{"formula": "Cr₂ReO₆", "sg": "P4₂/mnm, No. 136", "xc": "PBE", "enthalpy of formation [eV/atom]": -1.80}
{"formula": "Gd₂MgGa₂", "sg": "P4/mbm, No. 127", "xc": "r²SCAN", "enthalpy of formation [eV/atom]": -0.58}
{"formula": "InBi", "sg": "P4/nmm", "xc": "r²SCAN", "enthalpy of formation [eV/atom]": -0.03}
{"formula": "β-AuSe", "observed": "formation enthalpy -8.36 kJ/mol, or -0.0433 eV per atom (with 3–5% of the gold replaced by silver, at 298 K, by solid-state galvanic cells)", "xc": "r2SCAN+rVV10", "enthalpy of formation [eV/atom]": -0.06}
{"formula": "CsScSnSe₃", "sg": "Cmcm, No. 63", "xc": "r2SCAN+rVV10", "enthalpy of formation [eV/atom]": -1.34}
{"formula": "NiPb₆", "sg": "I4/mmm, No. 139", "case": "no spin", "xc": "r²SCAN", "enthalpy of formation [eV/atom]": 0.06}
{"formula": "FeSbO₃", "sg": "P2/c, No. 13", "xc": "r²SCAN", "enthalpy of formation [eV/atom]": -1.49}
{"formula": "La2PBr2", "sg": "P-3m1", "xc": "r2SCAN+rVV10", "enthalpy of formation [eV/atom]": -2.07}
{"formula": "Cs₂AsF₅", "sg": "I4mm, No. 107", "xc": "r²SCAN", "enthalpy of formation [eV/atom]": -2.67}
{"formula": "SiO₂", "sg": "R3̄, No. 148", "observed": "SiO2 (alpha quartz, P3121): formation enthalpy -910.94 kJ/mol, or -3.1471 eV/atom", "xc": "r²SCAN", "enthalpy of formation [eV/atom]": -3.01}
{"formula": "ScIrB₂", "sg": "Pnma, No. 62", "xc": "r²SCAN", "enthalpy of formation [eV/atom]": -0.88}
{"formula": "Sr₂ZnIrO₆", "sg": "I4/m, No. 87", "xc": "r²SCAN", "enthalpy of formation [eV/atom]": -2.01}
{"formula": "claudetite (As₂O₃)", "sg": "P2₁/c, No. 14", "observed": "formation enthalpy -1309.6 kJ/mol for As4O6 (monoclinic, 298 K)", "xc": "r2SCAN+rVV10", "enthalpy of formation [eV/atom]": -1.30}
{"formula": "CoFeO₂", "sg": "Aem2, No. 39", "xc": "r²SCAN", "enthalpy of formation [eV/atom]": -1.16}
{"formula": "LaMgSnH", "sg": "P6̄m2, No. 187", "xc": "PBE", "enthalpy of formation [eV/atom]": -0.58}
{"formula": "Ba₂La₃Cu₄O₁₁", "sg": "I4mm, No. 107", "xc": "r²SCAN", "enthalpy of formation [eV/atom]": -2.29}
{"formula": "Cr₂O₃F₃", "sg": "R3, No. 146", "xc": "r2SCAN+U", "enthalpy of formation [eV/atom]": -2.20}
{"formula": "CaCoO3", "sg": "Fdd2", "xc": "r²SCAN", "enthalpy of formation [eV/atom]": -1.83}
{"formula": "Ra₃Ba₂Zr₃O₁₁", "sg": "P4/mmm, No. 123", "xc": "r²SCAN", "enthalpy of formation [eV/atom]": -3.37}
{"formula": "V₂As", "sg": "Pmmn, No. 59", "xc": "PBEsol", "enthalpy of formation [eV/atom]": -0.50}
{"formula": "Cs3Sb7", "sg": "R3m", "xc": "HSEsol", "enthalpy of formation [eV/atom]": -0.26}
{"formula": "KCuMnS₂", "sg": "Cccm, No. 66", "xc": "r²SCAN", "enthalpy of formation [eV/atom]": -1.03}
{"formula": "Na₂CoMnO₄", "sg": "P2/m, No. 10", "xc": "r²SCAN", "enthalpy of formation [eV/atom]": -1.80}
{"formula": "Rb₂AuTaS₄", "sg": "C2, No. 5", "xc": "r2SCAN+rVV10", "enthalpy of formation [eV/atom]": -1.15}
{"formula": "Al₅C₃N", "sg": "P6₃/mmc, No. 194", "xc": "PBE", "enthalpy of formation [eV/atom]": -0.33}
{"formula": "EuICl", "sg": "Pnma, No. 62", "xc": "r2SCAN+rVV10", "enthalpy of formation [eV/atom]": -2.38}
{"formula": "NiFeOF3", "sg": "Pmn21", "xc": "r2SCAN+rVV10", "enthalpy of formation [eV/atom]": -2.21}
{"formula": "KBeSb", "sg": "P6₃/mmc, No. 194", "xc": "r2SCAN+rVV10", "enthalpy of formation [eV/atom]": -0.36}
{"formula": "NiFe₅O₈", "sg": "Cm, No. 8", "xc": "r2SCAN+U", "enthalpy of formation [eV/atom]": -1.56}
{"formula": "Li₂SeCl₆", "sg": "P4₂/mnm, No. 136", "xc": "r2SCAN+rVV10", "enthalpy of formation [eV/atom]": -1.17}
{"formula": "Ba₂Mn₂Sn₃Sb₂", "sg": "P4mm, No. 99", "xc": "r²SCAN", "enthalpy of formation [eV/atom]": -0.58}
{"formula": "NaLiMn₂O₄", "sg": "C2/m, No. 12", "xc": "r2SCAN+rVV10", "enthalpy of formation [eV/atom]": -2.16}